{"formula": "α′-Ag3In", "xc": "LAK", "calculated band gap [eV]": 0.0}
{"formula": "YSc2Ga2N5", "sg": "R3m", "xc": "PBE", "mean electron mass [m_e]": 0.41}
{"formula": "Pb2SnTiO6", "sg": "P4mm, #99", "xc": "MACE-MPA-0 (machine-learned potential)", "lowest optical phonon at the zone centre (negative if imaginary) [cm⁻¹]": 26.06}
{"formula": "ordered Ba0.8Sr0.2ZrO3", "sg": "Cmmm, #65", "xc": "r2SCAN+rVV10", "energy of formation [eV/atom]": -3.7}
{"formula": "alpha-NaVO3", "case": "-0.5% equibiaxial strain in (100)", "xc": "PBEsol", "remark": "doubtful", "hole mass (harmonic mean over directions) [m_e]": 4.215}
{"formula": "delta-WN", "case": "ε = +1.5% along [11-20], all other strain components zero", "xc": "PBEsol", "density of states within about 0.2 eV of the Fermi level [states/eV per atom]": 0.497, "mean Fermi velocity [10⁵ m/s]": 7.178, "energy relative to the unstrained cell [meV/atom]": 4.549, "uniaxial stress, positive in tension [GPa]": 9.959}
{"formula": "ordered LiTa0.5Nb0.5O3", "sg": "R-3, #148", "xc": "PBEsol", "calculated smallest direct gap [eV]": 2.910}
{"formula": "TiTa2Al9", "sg": "Fmmm, #69", "case": "+0.5% equibiaxial strain in (001)", "xc": "vdW-DF-C09", "density of states within about 0.4 eV of the Fermi level [states/eV per atom]": 0.266}
{"formula": "Na6CO", "sg": "P-6m2", "xc": "PBE", "energy of formation [eV/atom]": 0.2}
{"formula": "CuAsPCl", "sg": "P3m1, #156", "xc": "PBE+D3(BJ)", "remark": "doubtful: the gap is so narrow that the bands may be inverted", "mean electron mass [m_e]": 0.21}
{"formula": "hexagonal BN", "case": "+1.5% equibiaxial strain in (0001)", "xc": "HSE06@PBE", "calculated band gap [eV]": 4.7, "measured": "unstrained BN (hexagonal, P63/mmc): band gap 5.8 eV (direct)"}
{"formula": "Eu3STe2", "sg": "P-3m1, #164", "xc": "SevenNet-l3i5 (machine-learned potential)", "remark": "without LO-TO splitting", "top optical phonon [cm-1]": 167}
{"formula": "TiIrGe2", "sg": "Pmn2_1, #31", "xc": "PBEsol", "energy of formation [eV/atom]": -0.5}
{"formula": "BiIn2GaO6", "sg": "R3, #146", "xc": "PET-MAD-S 1.6 (machine-learned potential)", "shear modulus (Hill average) [GPa]": 61.58, "Young's modulus (Hill average) [GPa]": 162.6, "elastic constant C11 [GPa]": 271.9, "elastic constant C12 [GPa]": 144.6, "elastic constant C13 [GPa]": 91.90, "elastic constant C33 [GPa]": 193.8}
{"formula": "LaScAl2O6", "sg": "P-3m1, #164", "case": "+1% equibiaxial strain in (10-10)", "xc": "PW91", "calculated smallest direct gap [eV]": 3.786}
{"formula": "Ni3Ag3Sn2", "sg": "Pmm2, #25", "case": "+1% equibiaxial strain in (010)", "xc": "PBE", "density of states within about 0.2 eV of the Fermi level [states/eV per atom]": 0.628}
{"formula": "ordered In0.5Al0.5N", "sg": "Pna2_1, #33", "case": "uniaxially strained by +1% along [010]", "xc": "r2SCAN", "volume [Å³/atom]": 13}
{"formula": "LaB6", "sg": "Pm-3m, #221", "xc": "PET-OMAD-S (machine-learned potential)", "volume [Å³/atom]": 10, "measured": "volume 10.26 Å³/atom (diffraction)"}
{"formula": "ordered Hg0.5Zn0.5Se0.5Te0.5", "sg": "R3m, #160", "xc": "PBE0", "calculated band gap [eV]": 0.8}
{"formula": "GeSi11", "sg": "P3m1, #156", "xc": "LDA", "mean electron mass [m_e]": 0.26}
{"formula": "VNbO4", "sg": "P-4m2, #115", "xc": "optB86b-vdW", "net moment [μB/atom]": 0.3}
{"formula": "GdCo2Al9", "sg": "P6/mmm, #191", "xc": "PBE+U", "volume [Å³/atom]": 17}
{"formula": "MnFe3", "sg": "R-3m, #166", "case": "-0.5% equibiaxial strain in (11-20)", "xc": "MEAM (force field)", "volume [Å³/atom]": 12}
{"formula": "Sn2GeSiO8", "sg": "Imm2", "xc": "PBE", "longest distance from Si to its first shell of neighbours [Å]": 1.984}